Ba2Sr2Ca3 (R-3m); PBEsol; density of states within about 0.4 eV of the Fermi level 1.407 states/eV per atom
(001) MoRu6 surface (C2/m), 11.9 Å film; WC (remark: doubtful: it includes the strain energy of another functional's geometry); surface energy 3.30 J/m²
FrAu3Se2 (P-3m1), substitutional iodine impurity at the selenium site, 1 in 12; PBEsol; substitution energy 1.00 eV
(110) Pd8Zn2Sb surface (C2/m), 7.7 Å film; optPBE-vdW; work function 4.74 eV
Ti4CuGaN2 (P-6m2); LDA; calculated band gap 0.00 eV
perovskite RbCaH3, substitutional yttrium impurity at the calcium site, 7.14% Y; r2SCAN; calculated widest gap near the Fermi level 3.538 eV; calculated gap between filled and empty levels 0.000 eV
AuInCr4S8 (F-43m), neutral interstitial chromium, 28-atom cell; r2SCAN; largest shift of a host atom 0.714 Å
Ta3Ge2 (P4/mbm), neutral vacant tantalum site (6-fold site), 30-atom cell; PBEsol; density of states within about 0.4 eV of the Fermi level 0.425 states/eV per atom
BaIrZnIn (R3m), substitutional cadmium impurity at the zinc site, 1 in 8; r2SCAN; substitution energy 0.47 eV
(110) TiTaCo2 surface (P4/mmm), 6.0 Å film; LDA (remark: doubtful: it includes the strain energy of another functional's geometry); surface energy 2.84 J/m²
Zn2STe (P3m1), neutral vacant tellurium site (site 3 of 4), 48-atom cell; HSE06; calculated widest gap near the Fermi level 1.183 eV; calculated gap between filled and empty levels 1.183 eV; vs expt.: undoped ZnS0.5Te0.5 (alloy): band gap 2.36 eV
Na5HCl4 (I4/mmm), neutral vacant sodium site (next to 2 Cl and 4 H), 30-atom cell; PBEsol; net spin moment of the cell 1 μB; largest spin moment on one atom 0.856 μB
(110) V2AuS4 surface (Imm2), 6.1 Å film; PBEsol; calculated band gap 0.00 eV
Cd2Zn2SSe3 (Amm2), neutral vacant zinc site (next to 4 Se), 32-atom cell, from the pure elements; r2SCAN+rVV10 (remark: doubtful: it includes the strain energy of another functional's geometry); formation energy 3.76 eV
Mg3Pt2PdGa3 (P31m), neutral Pt vacancy, 27-atom cell; HSE06; density of states within about 0.4 eV of the Fermi level 0.277 states/eV per atom
(110) Sr2Ca2Mg surface (I4/mmm), 5.9 Å film; HSE06; calculated band gap 0.00 eV
(010) CaMgAuIn surface (Cmc21), 15.6 Å film; r2SCAN; work function 2.79 eV
(100) HfAuN surface (Pmmn), 9.2 Å film; LDA; work function 4.29 eV
ScHfIr2 (P4/mmm), (110) surface, 11.0 Å film; r2SCAN; density of states within about 0.2 eV of the Fermi level 0.663 states/eV per atom
beta-Li3TaO4, substitutional selenium impurity at the oxygen site (site 4 of 4), 1 in 16; evGW@r2SCAN; calculated widest gap near the Fermi level 5.357 eV; calculated gap between filled and empty levels 5.357 eV; vs expt.: undoped Li3TaO4 (C2/c): smallest direct gap 4.85 eV (diffuse reflectance)
Ta4Pt5Ge5 (P1), substitutional tin impurity at the germanium site (9-fold site), 1 in 10; SevenNet-l3i5+D3(BJ) (machine-learned potential); substitution energy 0.27 eV
(0001) ZrZn3 surface (P63/mmc), 4.3 Å film; PBEsol; work function 4.39 eV
Ir3NiB3 (R-3); PBEsol; density of states within about 0.4 eV of the Fermi level 0.359 states/eV per atom; shear modulus (Hill average) 79.88 GPa; Young's modulus (Hill average) 218.1 GPa; elastic constant C11 398.1 GPa; elastic constant C12 251.6 GPa; elastic constant C13 204.8 GPa
Sn3Se2S4 (P-1), two-dimensional structure, 2 layers; r2SCAN+D3(BJ); mean distance to the nearest neighbour 2.594 Å; height between the outermost atoms 9.324 Å; mean spacing of the layers 6.103 Å